At the r2SCAN+rVV10 level, tetragonal Cu$_{3}$BSe$_{4}$ (space group I$\bar{4}$2m) shows a theoretical density of 5.87 g/cm³, a decomposition energy ΔE$_{d}$ (compound minus competing phases) of -16 meV per atom, an atomization energy per atom of 3.91 eV atom⁻¹ and a N(E$_{F}$) of 0.57 per eV per atom. At the r2SCAN+rVV10 level, orthorhombic Nd$_{3}$NS$_{3}$ (space group Pnma) shows an electron DOS mass of 0.57 m0, a valence-band DOS effective mass of 1.13 m0, a minimum energy separation to the next conduction band for states near the CBM of 0.36 eV, an electron effective mass in the lightest direction of 0.32 m0, an electron effective mass in the heaviest direction of 0.82 m0 and an absolute CBM offset between spin channels of 0.00 eV. At the DFT (r2SCAN) level, a neutral nickel-site vacancy (VNi) in tetragonal FeNiPt$_{6}$ (space group P4/mmm) (under nickel-rich conditions) shows a formation energy E$_{f}$ of 0.7 eV. According to hybrid DFT (HSE06), beta-gallium monosulfide (space group P6$_{3}$/mmc) has a computed minimum vertical gap between the valence and conduction bands of 2.57 eV. Measurements on it find a smallest direct gap of 2.8 eV (298 K, approximate one-photon absorption edge). According to DFT (r2SCAN), monoclinic HfVO$_{4}$ (space group C2/m) has a mean atomic volume of 13 A^3/atom. According to DFT (r2SCAN), cubic Li$_{7}$AsN$_{4}$ (space group P$\bar{4}$3m) has a formation energy of -0.6 eV atom⁻¹. According to r2SCAN+rVV10, rhombohedral Sn$_{5}$Te$_{6}$ (space group R$\bar{3}$m) has a theoretical density of 6.45 g/cm³, a decomposition energy ΔE$_{d}$ (compound minus competing phases) of -2 meV per atom, an atomization energy per atom of 3.21 eV atom⁻¹ and a N(E$_{F}$) of 0.42 per eV per atom. At the DFT (r2SCAN) level, the (111) surface of Bi2Ir2O7 (space group Fd-3m) shows an energy of hydrogen adsorption with the regularized-restored SCAN (r²SCAN) functional of -1.42 eV. At the DFT (r2SCAN) level, orthorhombic YMnGa (space group Pnma) shows a minimum swap energy ΔE$_{swap}$ over pairs of unlike atoms of 0.93 eV. At the DFT (r2SCAN) level, orthorhombic K$_{2}$ZnSe$_{2}$ (space group Ibam) shows a r2SCAN-calculated ε$_{inf}$ of 3.96. According to r2SCAN+rVV10, a (11$\bar{1}$) slab of monoclinic Li$_{2}$B$_{2}$Se$_{5}$ (space group C2/c) (remark: perhaps lowered by a distortion) has a surface energy of 0.5 J m-2. According to DFT (r2SCAN), Ho3Ge4Si (space group P-62c) has a formation energy of -0.8 eV atom⁻¹. At the the study of a defect (r2SCAN+rVV10, against HSE06's band edges) level, interstitial O in Mg2CdSe3 (space group Cc) shows a defect formation energy E$_{f}$ (E$_{F}$ at midgap, most favorable chemical potentials) of 2.33 eV and an interstitial formation energy at mid-gap (elemental reference) of -0.85 eV. At the DFT (r2SCAN) level, SrLa2Se4 (space group I-42d) shows a magnetization M of 0.0 μ_B/atom. According to DFT (r2SCAN), hexagonal HfFe$_{3}$ (space group P6$_{3}$/mmc) has a theoretical density of 10.28 g/cm³, a decomposition energy ΔE$_{d}$ (compound minus competing phases) of 41 meV per atom, an atomization energy per atom of 5.24 eV atom⁻¹ and a N(E$_{F}$) of 0.47 per eV per atom. At the DFT-PBEsol level, Heusler Ni$_{2}$NbGa shows a computed electronic band gap of 0.0 eV. Experiment gives it a band gap of 0 eV (a metal, no gap).